DFT results

With DFT-HSE06, we obtain for C6H11Cl2N3O10 (space group P-1) a theoretical lowest direct bandgap of 4.75 eV and a theoretical Eg (with SOC) of 4.70 eV. Calculations on YbCmTe3 (space group Cmcm, No. 63) with r2SCAN+rVV10 yield a number of 5s electrons per tellurium atom in filled states of 1.6, a mean energy of the filled tellurium 5s states measured from the Fermi level of -10.42 eV, a number of 5p electrons per tellurium atom in filled states of 4.4 and a mean energy of the filled tellurium 5p states measured from the Fermi level of -1.97 eV. With r2SCAN + SOC, we obtain for intermetallic VFeRu (space group P-3m1, No. 164) a magnetocrystalline anisotropy energy per unit volume of 0.94 MJ/m³, an anisotropy energy E_ani of 0.23 meV per magnetic atom, a μ₀H_K of 2.8 T, a magnetic hardness parameter κ of 1.28, a theoretical (BH)_max of 144 kJ/m³ and a spin-only saturation magnetization μ₀M_s of 0.85 T. Calculations on NH4CaBr3 (space group P2_1, No. 4) with r2SCAN+rVV10 yield a hull distance of 0.0 meV/atom, a cohesive energy of 3.48 eV atom⁻¹ and a calculated density of 3.05 g cm⁻³. Calculations on the lead aluminum fluoride Pb3Al2F12 (space group P2_1/c, No. 14) with DFT-r2SCAN yield a cell volume per atom of 13.4 Å³/atom. When Pb3Al2F12 (P21/c) is measured, the volume is 13.47 Å³/atom (293 K, diffraction). Calculations on intermetallic Ti3Ga2Al (space group Cmmm, No. 65) with DFT-r2SCAN yield a mean Bader charge on titanium atoms of 0.89 e, a mean Bader charge on gallium atoms of -1.22 e and a mean Bader charge on aluminum atoms of -0.22 e. With DFT-r2SCAN, we obtain for intermetallic Ta4RhPt3 (space group C2/m, No. 12) a formation energy from the elements of -0.66 eV atom⁻¹. Calculations on the lanthanum yttrium selenide LaY2Se4 (space group Cmcm, No. 63) with r2SCAN+rVV10 yield a formation energy from the elements of -2.24 eV atom⁻¹. Calculations on the vanadium iridium phosphide VIrP (space group Pnma, No. 62) with DFT-r2SCAN yield a net spin moment of 0.00 μ_B/atom. Calculations on Ag12Al3Sn (space group P4/mmm) with DFT-r2SCAN yield a mean imaginary part of the interband dielectric function from 800 to 2500 nm of 25. With DFT-r2SCAN, we obtain for Mg3RhGa2 (space group Immm) an avg. Bader vol. (Mg) of 7.0 Å3, an avg. Bader vol. (Rh) of 26.6 Å3 and an avg. Bader vol. (Ga) of 29.8 Å3. With DFT-r2SCAN, we obtain for the scandium titanium cobalt silicide Sc2TiCo5Si2 (space group P4/mbm, No. 127) a Sc-site Vzz of -2.00 ×10²¹ V/m², an EFG asymmetry (Sc) of 0.66, a magnitude of the Sc quadrupole coupling constant of 10.6 MHz, a highest-frequency Sc NQR line of 2.17 MHz, a Ti-site Vzz of -2.01 ×10²¹ V/m² and an EFG asymmetry (Ti) of 0.00. With DFT-r2SCAN, we obtain for the strontium copper germanide SrCu2Ge2 (space group P4/nmm, No. 129) an ωp of 5.60 eV, a Fermi velocity vF (rms) of 7.71 ×10⁵ m/s, a bulk resistivity × electron mean free path of 12.4 ×10⁻¹⁶ Ω m², a smallest intraband plasma frequency of 4.44 eV, a Drude plasma energy (maximum over directions) of 6.09 eV and a ρλ along the most favorable axis of 10.5 ×10⁻¹⁶ Ω m². With DFT-r2SCAN, we obtain for the palladium indium silicide Pd7InSi2 (space group I4/mmm, No. 139) an ε″ (interband, 3 eV) of 10 and an ε″ (interband, 5 eV) of 5.7. Calculations on the calcium lanthanum titanium oxide CaLaTiO4 (space group Aem2, No. 39) with r2SCAN+U shifted to the HSE06 gap yield a refractive index n along [100] at λ = 589 nm of 3.34, a n (E ∥ b, λ = 589 nm) of 3.13 and an index of refraction along c at a wavelength of 589 nm of 2.24. Calculations on intermetallic Au8Zn2Al (space group C2/m, No. 12) with DFT-r2SCAN yield a distance between the nearest gold and aluminum atoms of 2.61 Å and a distance between the nearest gold and zinc atoms of 2.64 Å.